According to PBE, PtAgGa4 (space group P4/mmm) has an E_form of -0.1 eV atom⁻¹.

At the r²SCAN level, NaTaO3 (space group Amm2) shows an E_form of -2.9 eV atom⁻¹. When NaTaO3 (orthorhombic perovskite, Pnma) is measured, the formation enthalpy is -1378 kJ/mol, or -2.856 eV/atom (powder, 298 K, oxide melt solution calorimetry with thermochemical cycle).

At the r²SCAN level, NbMoAl10 (space group R-3) (remark: doubtful: it includes the strain energy of another functional's geometry) shows an E_form of -0.3 eV atom⁻¹.

At the rVV10 level, ThTi2O6 (space group C2/m) (remark: doubtful: it includes the strain energy of another functional's geometry) shows an E_form of -3.6 eV atom⁻¹. Experiment gives it a formation enthalpy of -3097 kJ/mol, or -3.566 eV/atom (298 K, oxide melt drop solution calorimetry).

According to r2SCAN+rVV10, TaSnS4 (space group P2/m) (remark: doubtful: it includes the strain energy of another functional's geometry) has an E_form of -0.9 eV atom⁻¹.

According to PBE, ordered NiGe0.25Si0.75 (space group Pm) has an E_form of -0.4 eV atom⁻¹.

According to MACE-MPA-0 (machine-learned potential), ordered Sr0.5Ca0.5CdO2 (space group P4/mmm) has an E_form of -1.9 eV atom⁻¹.

According to rev-vdW-DF2, CuSnO2 (space group P4/nmm) has an E_form of -1.0 eV atom⁻¹.